Experiment gives Tl2Ba2CaCu2O8 (I4/mmm) a volume of 14.52 Å³/atom (diffraction). r2SCAN+D3 gives Tl-2212 (Tl2Ba2CaCu2O8) a volume of 14.6 Å³/atom.

Measurements on Li2GeO3 (Cmc21) find an optical gap of 6.0 eV. r2SCAN0 gives Li2GeO3 (Cmc21) a calculated minimum vertical gap between the valence and conduction bands of 7.06 eV.

PBE+D3 gives Co4Nb2O9 (#165) (remark: D3 may have made this false) a formation enthalpy of -1.57 eV atom⁻¹.

In experiments on Cu3Mg(OH)6Cl2 (P-3m1), the volume is 10.88 Å³/atom (293 K, diffraction). BEEF-vdW predicts that haydeeite (Cu3Mg(OH)6Cl2) has a volume of 11.6 Å³/atom.

As measured, AuTeI (P21/c) has a = 7.313, b = 7.624, c = 7.255 Å (crystal structure determination, on the paper's own axes). vdW-DF-cx gives AuTeI (#14) a lattice parameter a of 7.062 angstrom, a b of 7.553 angstrom, a c of 7.380 angstrom and a lattice angle β of 105.21 °.

When PtAl (P213) is measured, the formation enthalpy is -47.95 kcal/mol (298 K). r²SCAN gives B20 PtAl (#198) a formation enthalpy of -1.11 eV atom⁻¹.

Experimentally, MnI2 (P-3m1) has a = 4.16, c = 6.82 Å (CdI2 type). r2SCAN+D4 gives CdI2-type MnI2 a lattice parameter a of 4.130 angstrom and a c of 6.906 angstrom.

When Gd3Ga5O12 (Ia-3d) is measured, the band gap is 5.66 eV (single crystal, spectroscopic ellipsometry and transmittance). revPBE+D3 predicts that Gd3Ga5O12 (#230) has a calculated minimum vertical gap between the valence and conduction bands of 3.35 eV.

PBE+D3 gives HgCdSBr (#65) a formation enthalpy of -0.26 eV atom⁻¹.

HSEsol predicts that CaZnOS (#186) has a formation enthalpy of -2.03 eV atom⁻¹.

RPBE predicts that Bi2I4O13 (P212121) (remark: it relaxed far from the starting structure) has a formation enthalpy of -0.42 eV atom⁻¹.

GGA-PBEsol gives NaLiHSiB3O8 (#14) a shear modulus (isotropic average) of 35.7 GPa, an aggregate Young's modulus of 87.9 GPa, an orientation-averaged Poisson's ratio of 0.231, an elastic constant C11 of 114 GPa, an elastic constant C12 of 26.0 GPa and an elastic constant C13 of 10.9 GPa.

Experimentally, InTe (Fm-3m) has a = 6.154 Å (NaCl type, metastable, retained from high pressure, X-ray powder diffraction). optB86b-vdW predicts that rock-salt InTe has a lattice parameter a of 6.229 angstrom.

rev-vdW-DF2 gives HfB2O5 (P21/c) a formation enthalpy of -2.97 eV atom⁻¹.

r2SCAN+rVV10 predicts that Rb2ZrF6 (#164) has a highest zone-centre mode frequency (LO/TO splitting included) of 589 cm-1.

HSE gives CdI2-type ZrSe2 a highest zone-centre mode frequency (LO/TO splitting included) of 268 cm-1.

RPBE gives half-Heusler GdPdBi an incompressibility of 67 GPa.

In the lab, Eu3Fe5O12 (Ia-3d) shows a = 12.498 Å (garnet). HSE06+D3 predicts that Eu3Fe5O12 (#230) has a lattice parameter a of 12.402 angstrom.

In experiments on Fe3Al (Fm-3m), the formation enthalpy is -78 kJ/mol (assessed experimental data). LAK predicts that Fe3Al (Fm-3m) has a formation enthalpy of -0.07 eV atom⁻¹.

SCAN predicts that ErAu (#221) has a formation enthalpy of -1.12 eV atom⁻¹.

In experiments on Cr3Si (Pm-3n), the shear modulus is 137 GPa, the Young's modulus is 351 GPa, the Poisson's ratio is 0.286, the C11 is 415.5 GPa (single crystal, ultrasonic wave speeds) and the C12 is 98.7 GPa. r2SCAN+rVV10 predicts that Cr3Si (Pm-3n) has a shear modulus (isotropic average) of 166 GPa, an aggregate Young's modulus of 371 GPa, an orientation-averaged Poisson's ratio of 0.116, an elastic constant C11 of 410 GPa, an elastic constant C12 of 36.4 GPa and an elastic constant C13 of 36.4 GPa.

r2SCAN+U with independent particles and HSE06's gap, where absorption reaches 1 per μm predicts that rock-salt VO (structure optimized with r2SCAN+U) (remark: by direct transitions alone, 0.63 eV above the indirect gap) has a calculated optical energy gap of 3.79 eV.

In the lab, Bi4Ge3O12 (I-43d) shows a static permittivity of 16.4 (eulytite, single crystal, 298 K). BLYP gives eulytine-type Bi4Ge3O12 an εs of 16.2.

MACE-MPA-0 (a learned potential that was trained on PBE), at its own relaxed structure and not DFT's gives Fe2MnSi (Fm-3m) a formation enthalpy of -0.32 eV atom⁻¹.